Computed values

1. Bi2Sn2Te5 (P-3m1): r2SCAN+rVV10 (remark: without spin-orbit coupling) calculated band gap 0.6 eV
2. monoclinic CdMg2Te3 (Cc): an optimally tuned hybrid with spin-orbit coupling calculated band gap 3.1 eV
3. ilmenite CdSnO3 (R-3): DD-RSH-CAM with spin-orbit coupling calculated band gap 3.9 eV; vs lab value: band gap = 3.07 eV (ilmenite)
4. cubic Na3SbSe4 (I-43m): DD-r2SCANH with spin-orbit coupling calculated band gap 2.4 eV
5. monoclinic KSe3SiTl (C2/m): HSE06 calculated band gap 2.4 eV
6. C15 Bi2K: r2SCAN calculated band gap 0.0 eV; vs lab value: band gap = 0 eV (a metal, no gap)
7. rhombohedral GaTe (R3m): HSE06+D3 calculated band gap 0.6 eV; vs lab value: GaTe (C2/m): band gap = 1.66 eV (298 K)
8. TeO3 (R-3c): HSE06 calculated band gap 2.6 eV; vs lab value: band gap = 3.25 eV (VF3-type rhombohedral (phase I, beta-TeO3), powder)
9. tetragonal Ag2BeSe4Sn (I-42m): HSE06 calculated band gap 0.7 eV
10. monoclinic In2Mg3Se6 (C2/m): HSE06 calculated band gap 1.3 eV
11. clinopyroxene MgGeO3 (C2/c): HSE06 calculated band gap 4.6 eV; vs lab value: MgGeO3 (Pbca): optical gap = 5.68 eV (polycrystal, 295 K, diffuse reflectance)
12. hexagonal CsO2Sm (P63/mmc): HSE06 (remark: 4f levels left out) calculated band gap 4.2 eV
13. GeVO4 (I41/amd): HSE06 calculated band gap 2.2 eV
14. orthorhombic Cu2S2SnTe (Imm2): r2SCAN calculated band gap 0.1 eV
15. Sm2PdP2 (P63/mmc): r2SCAN (remark: 4f levels left out) calculated band gap 0.0 eV
16. monoclinic Au2S3 (C2): r2SCAN+rVV10 calculated band gap 1.3 eV
17. PbZrO4 (I41/a): r2SCAN+rVV10 calculated band gap 2.1 eV
18. orthorhombic Ag2SeSiTe2 (Cmc21): DD-RSH-CAM with spin-orbit coupling calculated band gap 1.2 eV
19. tetragonal GeO4Zr (I41/a): DD-r2SCANH with spin-orbit coupling calculated band gap 6.6 eV
20. monoclinic O8SnTi3 (P2): G0W0 with spin-orbit coupling calculated band gap 3.7 eV
21. monoclinic HoO4Ta (C2/c): r2SCAN (remark: 4f levels left out) calculated band gap 4.7 eV
22. rhombohedral Nb3O6Ti (R-3): G0W0 with spin-orbit coupling calculated band gap 1.2 eV
23. monoclinic AlCu3In2Se6 (C2): HSE06 calculated band gap 1.2 eV
24. trigonal Al3Ge2O14SbSr3 (P321): DD-RSH-CAM with spin-orbit coupling calculated band gap 7.6 eV